Compound; Space group; Case; Theory; Result; observed
K₂Te; Fm3̄m, #225; (001)-plane biaxial strain: +2%, cell clamped out of plane; DFT (LDA); computed E_gap 1.92 eV; -
rock salt SrO; Fm3̄m, #225; -; PET-OMAD-S (machine-learned potential); "GH 55.85 GPa; Young's modulus (Voigt–Reuss–Hill average) 138.4 GPa; elastic tensor component C11 173.5 GPa; elastic tensor component C12 45.70 GPa; elastic tensor component C44 51.05 GPa; Hill-averaged Poisson ratio 0.239"; shear modulus 58.1 GPa (298 K), Young's modulus 146.9 GPa (240 K, Hill average of single-crystal elastic constants), C11 173 GPa, C12 43.5 GPa (rock salt, single crystal), C44 55.87 GPa (rock salt, 298 K), Poisson's ratio 0.21
PbTiO3; P4mm; -; DFT-PBEsol; volume 12.5 Å³ per atom; volume 12.62 Å³/atom (298 K, diffraction)
rock salt CaTe; Fm3̄m, #225; (001) biaxial strain, ε = -1%; DFT-PBE; computed E_gap 1.38 eV; unstrained CaTe (Fm-3m): optical gap 4.1 eV